Simulation summary

Compound & Symmetry & Case & Theory & Remark & Result & experimental value \\
\hline
K2PtCl6-type Rb2WCl6 & - & neutral V_Rb, 36-site supercell, all Δμ = 0 relative to the elemental phases & PET-MAD-S 1.6 (machine-learned potential) & - & ΔE_f 3.09 eV & - \\
diarsenic triselenide & - & S_Se (site 3 of 3) in a sheet, 1 out of 18 & PBE & - & a-axis lattice constant 3.762 Å; lattice parameter b 9.706 Å; thickness between the outermost atoms 5.797 Å; avg. dopant–NN distance (3 neighbors) 2.489 Å; relative change in area per atom -0.488 % & - \\
FeB-type titanium monoboride & - & - & PBEsol & - & volume 10.4 Å³/atom & volume = 10.67 Å³/atom (diffraction) \\
Ba4Cl3F5 & Pm, #6 & - & RPBE+D3 & doubtful: it includes the strain energy of another functional's geometry & alloy formation enthalpy from the Pnma parent compounds BaF2 and BaCl2 46.87 meV per atom & - \\
TiW3Ge8 & Pm & - & r2SCAN & doubtful: it includes the strain energy of another functional's geometry & E_f -0.01 eV/atom & - \\
Cu3TaSe2S2 & Cmm2 & - & LDA & doubtful: it includes the strain energy of another functional's geometry & E_f -0.51 eV/atom & - \\
BaTi2As2O & P4/mmm & F substituting for O, 1 in 4 & PBEsol & - & a-axis lattice constant 4.031 Å; c-axis length 7.238 Å; avg. dopant–NN distance (4 neighbors) 2.104 Å; change in cell volume per atom 1.241 % & - \\
Ga8TeSe3S4 & - & 2D sheet & PBEsol & - & alloy formation energy referenced to the corresponding Ga2SeS and Ga2TeS sheets 2.685 meV per atom & - \\
rhombohedral potassium metaniobate & - & neutral V_Nb, 35 atoms per supercell & PBE & - & theoretical width of the largest electronic gap close to E_F 2.083 eV; theoretical HOMO-LUMO gap 0.000 eV & - \\
Pb3SSe2 & Immm, #71 & (001) face, slab thickness = 13.0 Å & PET-OMAD-S (machine-learned potential) & - & surface energy per unit area 0.36 J m⁻² & - \\
aluminium orthophosphate & I-4, #82 & neutral Al_P, (001) biaxial strain ε = -1.5%, 48-atom cell, relative to the pure elements & LDA & doubtful: it includes the strain energy of another functional's geometry & ΔE_f 4.64 eV & - \\
NaLiTaNbO6 & C2, #5 & - & LDA & doubtful & CBM effective mass 2.98 mₑ & - \\